First-principles data

* trigonal ordered SnS₁.₅Se₀.₅ (P3m1): r2SCAN+D3(BJ) (remark: doubtful: it relaxed to a cell whose proportions differ from the given one's by over 8%) V/N 23 A^3/atom
* monoclinic Ca₂SnTe₂Se (C2/m): DFT-HSE06 V/N 31 A^3/atom
* tetragonal CaMgSe₂ (P4/mmm), -1% equibiaxial strain in (100): DFT-PBEsol V/N 23 A^3/atom
* rhombohedral Ge₂S₃ (R-3), uniaxial strain ∥ [0001]: +1%: r2SCAN+rVV10 V/N 21 A^3/atom
* orthorhombic CoPd₅GeSi₂ (Amm2): SOGGA11 V/N 15 A^3/atom
* triclinic ordered Ba₁.₅Sr₀.₅N₂Cl (P1): DFT-PBEsol V/N 22 A^3/atom
* orthorhombic W₂AuPd₃ (Pmm2), uniaxial strain ∥ [001]: +1.6%: MS-PBEl V/N 15 A^3/atom
* tetragonal Ni₅GeSi (P4/mmm): TM V/N 11 A^3/atom
* cubic C (Fd-3m), uniaxial strain ∥ [111]: -1.2%: rev-vdW-DF2 V/N 6 A^3/atom; vs observed: unstrained C (Fd-3m): volume 5.67 Å³/atom (323 K, diffraction)
* tetragonal BVO₄ (I-4): DFT-r2SCAN V/N 14 A^3/atom
* monoclinic ordered CdGeP₀.₅As₁.₅ (C2): DFT-HSE06 V/N 25 A^3/atom
* monoclinic ordered Sr₀.₅Ca₀.₅AuAg (C2/m): PET-OMat-S (machine-learned potential) V/N 25 A^3/atom
* tetragonal Ta₃ZrW₂ (P4/mmm), uniaxial strain ∥ [001]: +3%: r2SCAN+SOC V/N 18 A^3/atom
* tetragonal LiAg₄F₅ (I4/m): vdW-DF-cx V/N 12 A^3/atom
* Lu2Ti2O7 (C2/m), +1.5% uniaxial strain along [001]: DFT-HSE06 V/N 14 A^3/atom
* trigonal TiAs₂O₆F₂ (P-3m1): HSE06+D3 V/N 14 A^3/atom